{"compound": "CuAg3P4Se4", "space_group": "Pm", "method": "DFT-r2SCAN", "mean atomic volume [Å³/atom]": 21.8}
{"compound": "scandium niobium oxide ScNbO4", "space_group": "C2/m", "system": "(110) surface, 11.1-Å-thick slab", "method": "TASK", "E_vac − E_VBM [eV]": 7.19}
{"compound": "intermetallic CePd2In", "space_group": "P63/mmc", "system": "Ag_In center, 1-in-8 replacement", "method": "DFT-PBEsol", "energy of substitution [eV]": 0.95}
{"compound": "hexagonal ZnTe", "space_group": "P63mc", "method": "GLLB-SC", "calculated bandgap [eV]": 1.90, "observed": "ZnTe (P63mc): band gap 2.3 eV (nanostructure, micro-photoluminescence of single nanowires at room temperature)"}
{"compound": "Pb3SSeTe", "space_group": "P3m1", "system": "Br substituting for Se (site 2 of 2), 1 in 6", "method": "vdW-DF", "remark": "doubtful: it includes the strain energy of another functional's geometry", "energy of substitution [eV]": -0.22}
{"compound": "intermetallic Sc2RuNi", "space_group": "Fm-3m", "method": "WC", "DOS within ~0.4 eV of E_F [states/eV per atom]": 0.461}
{"compound": "intermetallic In5Sn6(110) surface", "space_group": "C2/m", "system": "5.4-Å-thick slab", "method": "DFT-r2SCAN", "surface formation energy [J/m²]": 0.35}
{"compound": "Ti3Nb2CN4", "space_group": "I4mm", "system": "neutral V_C center, 50-atom supercell, referenced to the pure elements", "method": "DFT-HSE06", "remark": "doubtful: it includes the strain energy of another functional's geometry", "defect formation enthalpy ΔH_f [eV]": 0.33}
{"compound": "In5AlP4As2", "space_group": "Pm", "system": "Te_P center (site 3 of 4), 1-in-16 replacement", "method": "r²SCAN+D3(BJ)+SOC", "remark": "doubtful: it includes the strain energy of another functional's geometry", "energy of substitution [eV]": 0.93}
{"compound": "scandium zirconium phosphide ScZr2P", "space_group": "Cmcm", "system": "B_P center, 1-in-6 replacement", "method": "DFT-r2SCAN", "lattice parameter along the a axis [Å]": 3.569, "lattice constant b [Å]": 10.67, "c [Å]": 8.359, "average distance from the impurity site to the 9 nearest atoms [Å]": 2.711, "relative variation of the volume per atom [%]": -0.943}
{"compound": "intermetallic TiNb3Al8", "space_group": "Cm", "method": "MS-PBEl", "calculated bandgap [eV]": 0.00}
{"compound": "intermetallic Mg4PdBi", "space_group": "C2/c", "method": "DFT-HSE06", "remark": "doubtful: it includes the strain energy of another functional's geometry", "E_f [eV atom⁻¹]": -0.42}